Computed values

Formula & Space group & System & Theory & Remark & Result & measured \\
\hline
In2Al4N3As3 & P3m1 & +1.5% shear strain between [0001] and [1-100] & rSCAN & - & DOS within ~0.4 eV of EF 0.070 states/eV per atom & - \\
TiSHCl & #160 & +0.8% (0001) biaxial strain & TM & - & me* 1.79 m0 & - \\
InMn2Rh3 & #123 & -0.8% axial strain in the [001] direction & BLYP & - & total magnetic moment per atom 1.38 Bohr magnetons per atom & - \\
FeCo2Ga3 & #123 & - & PBEsol & - & total magnetic moment per atom 0.04 Bohr magnetons per atom & - \\
chalcopyrite MgSiAs2 & - & -4.5% (100) biaxial strain & HSE06 & - & threshold energy for strong absorption (10 per micrometer) 2.946 eV; R(589 nm) 27.16 %; refractive index at 589 nm 3.177; extinction coefficient κ (λ = 589 nm) 0.001; refractive index at 193 nm 1.919; extinction coefficient κ (λ = 193 nm) 2.565 & - \\
Y4LuP5 & #87 & +3% (001) biaxial strain & PET-OMat-S (machine-learned potential) & - & atomic volume 23.7 A^3/atom & - \\
Cr3Se4 & #2 & +1.5% (001) biaxial strain & HISS & - & largest local spin magnetic moment μ_spin 3.368 μB & unstrained Cr3Se4 (C2/m): ordered moment 3 μB (for Cr, 4.2 K, Cr II site) \\
CaCu5-type LaNi5 & - & - & LDA & - & total magnetic moment per atom 0.00 Bohr magnetons per atom & - \\
ZnSnN2 & #160 & - & PBEsol & - & volumetric mass density 6.507 g cm⁻³; mean nearest-neighbour (NN) spacing 2.039 Å; cell parameter a 3.383 Å; cell length c 16.38 Å; average distance from the Sn site to its 4 nearest neighbors 2.092 Å & - \\
Sr2CuGaO3S & P4/nmm & - & r2SCANh & - & calculated smallest direct gap 1.903 eV & band gap 2.43 eV (powder, diffuse reflectance) \\
Zn8S5Se2Te & #156 & +0.75% (0001) biaxial strain & HSE06 & - & calculated smallest direct gap 1.218 eV; median energy of optical transitions 6.698 eV & - \\
Cu2ZnGa2S5 & #8 & +2.4% (010) biaxial strain, out-of-plane dimension fixed & PBEsol & doubtful: the gap is so narrow that the bands may be inverted & reciprocal of the direction-averaged inverse hole effective mass 0.714 m0 & - \\